Q: What does DSH give for CdCu2O4 in I41/a?
A: The computed maximum gap around the Fermi energy is 2.379 eV and the computed gap between the highest occupied and lowest unoccupied levels is 2.379 eV.

Q: What does PBEsol give for Al2BaTe4 (100) in P4/nbm (slab thickness = 4.2 Å)?
A: The electron affinity is 3.21 eV.

Q: What does r²SCAN give for La3Ni2O6 in I4/mmm?
A: The unit-cell parameter a is 3.932 Å and the c is 19.54 Å.
Experiment gives it a = 3.969, c = 19.315 Å (298 K, diffraction).

Q: What does r2SCAN+SOC give for Sn2Au3Pd4 in C2/m?
A: The computed energy gap is 0.00 eV.

Q: What does r²SCAN give for the (100) surface of SrRhGa3 in I4mm (13.0 Å film) (remark: doubtful: the cell's symmetry or starting geometry may have kept it from a lower structure)?
A: The specific surface energy is 1.00 J/m².

Task: estimate the HSE06 result for Na4RbI5 in C2/m.
Answer: unit-cell parameter a 15.66 Å, unit-cell parameter b 4.696 Å, c 11.72 Å, density 3.590 g/cc, mean NN distance 3.246 Å and β (conventional cell) 119.4 degrees

Q: What does vdW-DF-cx give for Ni4Ca7Sr in P1 (remark: doubtful: it includes the strain energy of another functional's geometry)?
A: The enthalpy of mixing ΔH_mix from the C2/m end members Ca2Ni and Sr2Ni is 0.390 meV per atom.

Q: What does r²SCAN give for gold substituting for palladium in Zn2AgPd in P4/mmm (substitution level 1/8) (remark: doubtful: it includes the strain energy of another functional's geometry)?
A: The substitution energy is 0.79 eV.

Task: estimate the HSE06 result for AlHf6As2 in P-62m.
Answer: volume 19.5 A^3/atom

Task: estimate the HSE06 result for a sheet of MnSnS4 in P2/m (1 layer).
Answer: net spin moment 0.50 μB per atom

Task: estimate the r²SCAN result for Al3CuNiPdY3 in P3.
Answer: electronic DOS in a window of about ±0.4 eV centered on the Fermi energy 0.646 states/eV per atom

Q: What does r2SCAN+rVV10 give for indium substituting for silver (7-fold site) in Ag8LaTe6 in R-3 (substitution level 1/16)?
A: The substitution energy is -0.74 eV.

Task: estimate the r2SCAN+SOC result for AlGa2 in P4/mmm.
Answer: electronic DOS in a window of about ±0.4 eV centered on the Fermi energy 0.365 states/eV per atom

Q: What does HSE06 give for In4Cu2Sr3 (110) in C2/m (slab thickness = 8.6 Å) (remark: doubtful: the cells may differ in a second way, such as a distortion that only some of them made, so their differences needn't come from the stated change)?
A: The electron work function is 3.16 eV.

Q: What does r²SCAN give for Ag4Y4SeS3Te4 in Cm?
A: The heat of formation is -1.34 eV per atom.

Q: What does optB88-vdW give for Zn2NiSc3 (010) in Cmmm (slab thickness = 20.6 Å)?
A: The electron work function is 3.47 eV.

Q: What does PBEsol give for VZr4CN4 (110) in I4mm (slab thickness = 9.0 Å)?
A: The electron work function is 2.56 eV.

Task: estimate the PBEsol result for the neutral tungsten vacancy in WTa4C2N3 in P3m1 (periodic cell with 40 atoms).
Answer: electronic DOS in a window of about ±0.4 eV centered on the Fermi energy 0.387 states/eV per atom

Task: estimate the PET-OMat-S (machine-learned potential) result for GaNi2La in P63/mmc.
Answer: heat of formation -0.52 eV per atom

Q: What does r2SCAN+D3(BJ) give for an isolated sheet of In4Se3S in Pm (2-layer)?
A: The electron band mass is 0.19 mₑ.

Q: What does r2SCAN+D4 give for indium substituting for cadmium (site 1 of 2) in Zn3Cd2MgO6 in Pm (substitution level 1/4)?
A: The substitution energy is -0.72 eV.

Q: What does HSE06 give for the (001) surface of MnCoGe in Pnma (3.5 Å film)?
A: The computed energy gap is 0.00 eV.

Task: estimate the sX-LDA result for MgCa2O3 (11-20) in P-3m1 (slab thickness = 6.5 Å).
Answer: electron affinity 1.58 eV

Q: What does PBEsol give for chlorine substituting for sulfur in TlCd2AgS4 in I-42m (substitution level 1/16)?
A: The substitution energy is -0.22 eV.